DFT results

| Formula | Symmetry | System | Functional | Remark | Result | expt. |
|---|---|---|---|---|---|---|
| TiPdGe | P$\bar{6}$2m | -1% uniaxial strain along [1-100] | HSE | - | volume 15.4 Å³/atom | unstrained TiPdGe (P-62m): volume = 15.52 Å³/atom (293 K, diffraction) |
| Y$_{2}$FeC | Immm | no spin | GGA-PBEsol | doubtful | lattice constant c 12.72 Å | - |
| Zr$_{3}$NiLiCuAl$_{3}$ | P$\bar{6}$2c | - | optB88-vdW | - | density of states within about 0.4 eV of the Fermi level 0.628 states/eV per atom | - |
| LuSbO$_{3}$ | R3m | - | TASK | doubtful | hole mass (harmonic mean over directions) 2.085 m_e | - |
| ordered InP$_{0.2}$As$_{0.8}$ | Imm2 | - | PET-OMat-S (machine-learned potential) | - | volume 29.0 Å³/atom | - |
| gray selenium | - | - | mBJ | - | hole mass (harmonic mean over directions) 0.627 m_e; median energy of the optical transitions 4.313 eV | hole mass = 1.4 m_e (trigonal, density-of-states) |
| MnIrNiAl | Pmmm | - | HISS | doubtful: it relaxed to a cell whose proportions differ from the given one's by over 8% | density of states within about 0.2 eV of the Fermi level 0.143 states/eV per atom; spin polarisation near the Fermi level 58.51 %; largest spin moment on one atom 4.159 μB | - |
| Zr$_{6}$IrSe$_{2}$ | P$\bar{6}$2m | - | DFT-LDA | - | calculated band gap 0.00 eV | - |